{"formula": "Al₂Ga", "sg": "P3̄m1, trigonal", "case": "-2.4% biaxial strain in the (0001) plane", "xc": "GGA-PBEsol", "remark": "doubtful", "average vF [10⁵ m/s]": 13.16}
{"formula": "θ-iron carbide", "xc": "r²SCAN", "mean density of states in a window of roughly ±0.4 eV centred on EF [states/eV per atom]": 0.613, "spin polarization near the Fermi level [%]": -45.19, "maximum spin magnetic moment on a single atom [μ_B]": 2.417}
{"formula": "Ag2NiSn", "sg": "P4/nmm", "xc": "GGA-PBEsol", "calculated bandgap energy [eV]": 0.0}
{"formula": "wurtzite cadmium telluride", "sg": "P6₃mc, hexagonal", "xc": "AM05", "single-crystal elastic constant C33 [GPa]": 60.62, "single-crystal elastic constant C44 [GPa]": 10.27, "Poisson's ratio (Voigt–Reuss–Hill average)": 0.344, "longitudinal sound velocity vl (polycrystalline) [km/s]": 3.054, "aggregate shear-wave velocity VS [km/s]": 1.488, "θD from elastic constants [K]": 151.9, "experimental value": "CdTe (F-43m): longitudinal speed of sound = 3.08 km/s; CdTe (sphalerite, F-43m): Debye temperature = 163 K (0 K); CdTe (zincblende, F-43m): Poisson's ratio = 0.41, transverse speed of sound = 1.7 km/s (300 K)"}
{"formula": "MoSSe", "sg": "P6̄m2, hexagonal", "case": "-2.4% biaxial strain in the (0001) plane, other dimensions held", "xc": "GW (G₀W₀@PBE)", "remark": "doubtful", "calculated Eg^dir [eV]": 1.570}
{"formula": "Ga4AlAs5", "sg": "Cm", "case": "+2% uniaxial strain along [010], other dimensions held", "xc": "PBE0@PBE", "calculated Eg^dir [eV]": 1.433, "experimental value": "Al0.2Ga0.8As (alloy, F-43m): band gap = 1.7 eV (film, host layers of quantum well solar cell)"}
{"formula": "hexagonal potassium antimonide", "xc": "GGA-PBEsol", "enthalpy of formation [eV/atom]": -0.4, "experimental value": "formation enthalpy = -0.487 eV/atom (hexagonal DO18, 298 K)"}
{"formula": "In₆P₃As₂Sb", "sg": "P1, triclinic", "xc": "GGA-PBEsol", "remark": "doubtful: it relaxed to a cell whose proportions differ from the given one's by over 8%", "atomic volume [Å³ per atom]": 28}
{"formula": "MnV", "sg": "Pm3̄m, cubic", "case": "+3.6% shear strain between [001] and [110]", "xc": "TPSS", "calculated bandgap energy [eV]": 0.0}
{"formula": "ordered Cd₀.₅Zn₀.₅O", "sg": "Pmc2₁, orthorhombic", "case": "+2.25% biaxial strain in the (010) plane, other dimensions held", "xc": "PBE+D3(BJ)", "lowest zone-centre optic mode frequency (negative when imaginary) [1/cm]": 61.20}
{"formula": "CoMnHf₂", "sg": "P4/mmm, tetragonal", "case": "P4/mmm order with 67% unlike pairs", "xc": "RPBE", "remark": "doubtful: it includes the strain energy of another functional's geometry", "configurational energy relative to the ordered P4/mmm structure containing 33% unlike pairs [meV atom⁻¹]": 19.70}
{"formula": "wurtzite-derived orthorhombic zinc tin nitride", "sg": "Pna2₁, orthorhombic", "xc": "GGA-PBEsol", "atomic volume [Å³ per atom]": 13}
{"formula": "arsenic selenide (As₂Se₃)", "case": "freestanding sheet, +0.8% uniaxial strain along a shortest lattice vector", "xc": "PET-MAD-S 1.6 (machine-learned potential)", "remark": "doubtful: it relaxed to a cell whose proportions differ from the given one's by over 8%; without LO-TO splitting", "highest optical phonon frequency at Γ [1/cm]": 285}
{"formula": "copper(I) fluoride (CuF)", "sg": "P6₃/mmc, hexagonal", "xc": "GGA-PBE", "calculated bandgap energy [eV]": 0.0}
{"formula": "VMnLa₂O₆", "sg": "Fm3̄m, cubic", "xc": "GGA-PBE", "remark": "not the ground state", "enthalpy of formation [eV/atom]": -2.7}
{"formula": "ordered Hg₀.₅Cd₀.₅Se", "sg": "P3m1, trigonal", "case": "on the lattice of HgZnSe2", "xc": "PET-OMat-S (machine-learned potential)", "Hill shear modulus [GPa]": 9.04, "Young's modulus (Voigt–Reuss–Hill average) [GPa]": 26.03, "single-crystal elastic constant C11 [GPa]": 82.34, "single-crystal elastic constant C12 [GPa]": 69.66, "single-crystal elastic constant C13 [GPa]": 61.73, "single-crystal elastic constant C33 [GPa]": 102.2}
{"formula": "CdPbSe2", "sg": "R-3m", "xc": "LDA", "remark": "doubtful: the gap is so narrow that the bands may be inverted", "me* [m0]": 0.19}
{"formula": "Mg₅S₂Se₂Te", "sg": "I4mm, tetragonal", "xc": "PET-MAD-S 1.6 (machine-learned potential)", "enthalpy of formation [eV/atom]": -1.4}
{"formula": "4H-Si", "sg": "P63/mmc", "xc": "GFN1-xTB (tight binding)", "atomic volume [Å³ per atom]": 22, "experimental value": "Si (Fd-3m): volume = 20.02 Å³/atom (300 K, diffraction)"}
{"formula": "ZrSnSe4", "sg": "I-4", "case": "+4.5% biaxial strain in the (110) plane, other dimensions held", "xc": "HSE06@PBE", "calculated Eg^dir [eV]": 1.749}
{"formula": "Ni₂PdPtSi₄", "sg": "Pm, monoclinic", "case": "+1.6% biaxial strain in the (001) plane", "xc": "LDA", "atomic volume [Å³ per atom]": 13}
{"formula": "SnGeSi₁₀", "sg": "Cm, monoclinic", "case": "-3% biaxial strain in the (100) plane", "xc": "GLLB-SC", "remark": "doubtful", "me* [m0]": 0.33}
{"formula": "cubic BaZrO3", "sg": "Pm-3m", "xc": "GGA-PBE", "remark": "without LO-TO splitting", "highest optical phonon frequency at Γ [1/cm]": 483, "experimental value": "highest zone-centre phonon = 516 cm⁻¹ (cubic perovskite, single crystal, infrared reflectivity with Kramers-Kronig analysis)"}
{"formula": "L11 CuNi", "xc": "WC", "average vF [10⁵ m/s]": 3.506, "maximum spin magnetic moment on a single atom [μ_B]": 0.201}
{"formula": "Al2B4N3P3", "sg": "Cm", "xc": "LDA", "mean density of states in a window of roughly ±0.4 eV centred on EF [states/eV per atom]": 0.089}
{"formula": "MnCuBa₂F₉", "sg": "P2₁, monoclinic", "xc": "PBE+U", "unit-cell parameter a [Å]": 5.655, "b-axis length [Å]": 7.716, "length of lattice vector c [Å]": 9.288, "cell angle beta (conventional cell) [degrees]": 91.90}
{"formula": "Nb₂LiCsO₆", "sg": "P4/mmm, tetragonal", "xc": "GGA-PBE", "calculated bandgap energy [eV]": 1.5}
{"formula": "VTiWNbO₈", "sg": "Cm, monoclinic", "xc": "HSEsol", "calculated bandgap energy [eV]": 0.0}
{"formula": "half-Heusler ErNiBi", "sg": "F-43m", "xc": "r²SCAN", "net spin moment [Bohr magnetons per atom]": 1.0}
{"formula": "AlGaSc₂S₆", "sg": "R3, rhombohedral", "case": "+1% uniaxial strain along [0001]", "xc": "GGA-PBEsol", "total energy per atom referenced to zero strain [meV atom⁻¹]": 0.552, "applied uniaxial stress (σ > 0 for tension) [GPa]": 0.916}
{"formula": "ordered In₀.₂₅Ga₀.₇₅N", "sg": "Cm, monoclinic", "xc": "GGA-PBEsol", "unit-cell parameter a [Å]": 12.06, "b-axis length [Å]": 3.264, "length of lattice vector c [Å]": 5.675, "density [g cm⁻³]": 6.388, "avg. NN distance rNN [Å]": 1.967, "cell angle beta (conventional cell) [degrees]": 117.8}
{"formula": "TaNbMo4P6", "sg": "Cm", "xc": "GGA-PBE", "remark": "doubtful: the average over energy may be far from the value at the Fermi level itself, and can even change the other way", "mean density of states in a window of roughly ±0.4 eV centred on EF [states/eV per atom]": 0.446}